ScTiRh$_2$ (P4/mmm) by PET-OMat-S (machine-learned potential) (remark: without LO-TO splitting) -> top zone-centre optical mode 297 cm⁻¹
CuBiO$_2$ (Pma2) by rev-vdW-DF2 (remark: without LO-TO splitting) -> top zone-centre optical mode 512 cm⁻¹
Ni$_4$CoAl$_5$ (P4/mmm) by HSE06 (remark: without LO-TO splitting) -> top zone-centre optical mode 399 cm⁻¹
FrRb$_2$Ag$_3$Sb$_2$ (R$\bar{3}$m) by r²SCAN (remark: without LO-TO splitting) -> top zone-centre optical mode 196 cm⁻¹
ordered Al$_{0.5}$Ga$_{0.5}$ (Cmcm), on the lattice of AlSb by HSE06 (remark: without LO-TO splitting) -> top zone-centre optical mode 202 cm⁻¹
MgMn4Ga3 (R-3m) by PET-OMat-S (machine-learned potential) (remark: without LO-TO splitting) -> top zone-centre optical mode 312 cm⁻¹
CS$_2$ (P4$_2$/mnm), at 1 GPa by LDA (remark: without LO-TO splitting) -> top zone-centre optical mode 1525 cm⁻¹ [expt.: CS2 (Cmce) at ambient pressure: highest zone-centre phonon 1530 cm⁻¹ (ATR infrared)]
BaZn2Bi2 (I4/mmm) by PBEsol (remark: without LO-TO splitting) -> top zone-centre optical mode 218 cm⁻¹
In$_3$Au$_2$Co$_2$Sb$_3$ (P3m1) by PBEsol (remark: without LO-TO splitting) -> top zone-centre optical mode 221 cm⁻¹
Sc$_{10}$Sb$_3$As$_5$Te$_2$ (Amm2) by MACE-MPA-0 (machine-learned potential) (remark: without LO-TO splitting) -> top zone-centre optical mode 247 cm⁻¹
AgH$_4$C$_2$N$_3$Te$_2$ (P2$_1$/c) by SevenNet-0+D3(BJ) (machine-learned potential) (remark: doubtful: it relaxed to a cell whose proportions differ from the given one's by over 8%; without LO-TO splitting) -> top zone-centre optical mode 3446 cm⁻¹
Pb$_4$SnSe$_2$Te$_3$ (I4mm) by GFN1-xTB (tight binding) (remark: without LO-TO splitting) -> top zone-centre optical mode 187 cm⁻¹
C$_{18}$H$_{14}$O$_2$S$_2$ (P$\bar{1}$), at 1 GPa by rVV10 (remark: without LO-TO splitting) -> top zone-centre optical mode 3133 cm⁻¹
ordered AlP$_{0.5}$As$_{0.5}$ (Pmn2$_1$) by MACE-MPA-0 (machine-learned potential) (remark: without LO-TO splitting) -> top zone-centre optical mode 413 cm⁻¹
C$_{22}$H$_4$F$_8$O$_2$ (P$\bar{1}$), at 2 GPa by r²SCAN+D3(BJ) (remark: without LO-TO splitting) -> top zone-centre optical mode 3267 cm⁻¹
Y2O3 (Pbca), on the lattice of In2O3 by r²SCAN (remark: without LO-TO splitting) -> top zone-centre optical mode 703 cm⁻¹ [expt.: unstrained Y2O3 (Ia-3): highest zone-centre phonon 592 cm⁻¹ (powder, Raman)]
HfTiRhCu$_3$ (P4mm) by SevenNet-l3i5 (machine-learned potential) (remark: without LO-TO splitting) -> top zone-centre optical mode 265 cm⁻¹
C2P2O6S2 (C2/c), at 6 GPa by r²SCAN+D3(BJ) (remark: without LO-TO splitting) -> top zone-centre optical mode 1607 cm⁻¹
SrLi$_2$Ni (Cmcm) by PBEsol (remark: without LO-TO splitting) -> top zone-centre optical mode 366 cm⁻¹
MgAu$_5$Sn (P4/mmm) by PBEsol (remark: without LO-TO splitting) -> top zone-centre optical mode 229 cm⁻¹
TiAg$_2$Al (P4/mmm) by EAM (force field) (remark: doubtful: it relaxed to a cell whose proportions differ from the given one's by over 8%; without LO-TO splitting) -> top zone-centre optical mode 243 cm⁻¹
C$_{18}$H$_{12}$N$_2$O$_2$ (C2) by rVV10 (remark: doubtful: the cell isn't fully relaxed; without LO-TO splitting) -> top zone-centre optical mode 3154 cm⁻¹
Sc4AuCu2Ga (R-3m) by PBEsol (remark: without LO-TO splitting) -> top zone-centre optical mode 232 cm⁻¹
Li$_8$WSe$_3$O$_{16}$ (P2) by PBEsol (remark: without LO-TO splitting) -> top zone-centre optical mode 895 cm⁻¹
Ga$_4$AlInN$_6$ (Cmmm), -1.6% uniaxial strain along [001] by r²SCAN (remark: without LO-TO splitting) -> top zone-centre optical mode 752 cm⁻¹
Ir$_2$CoNiSi$_2$ (P3m1) by PET-OMat-S (machine-learned potential) (remark: without LO-TO splitting) -> top zone-centre optical mode 368 cm⁻¹
CdBe$_2$S$_2$Se (R3m) by PET-OMAD-S (machine-learned potential) (remark: without LO-TO splitting) -> top zone-centre optical mode 591 cm⁻¹
UNi2In (Fm-3m) by SevenNet-l3i5 (machine-learned potential) (remark: without LO-TO splitting) -> top zone-centre optical mode 147 cm⁻¹
RaMnTeO$_6$ (P312) by PBEsol (remark: without LO-TO splitting) -> top zone-centre optical mode 667 cm⁻¹
tetragonal CHN (I4mm) by SevenNet-0+D3(BJ) (machine-learned potential) (remark: without LO-TO splitting) -> top zone-centre optical mode 3274 cm⁻¹
Na$_2$FeC$_5$N$_6$H$_4$O$_3$ (Pnnm), -2% biaxial strain in the (001) plane by r²SCAN (remark: without LO-TO splitting) -> top zone-centre optical mode 3793 cm⁻¹ [expt.: unstrained Na2FeC5N6H4O3 (Pnnm): highest zone-centre phonon 3630 cm⁻¹ (FTIR)]
WTiSn$_2$Te$_8$ (C2/m) by PET-OMAD-S (machine-learned potential) (remark: without LO-TO splitting) -> top zone-centre optical mode 244 cm⁻¹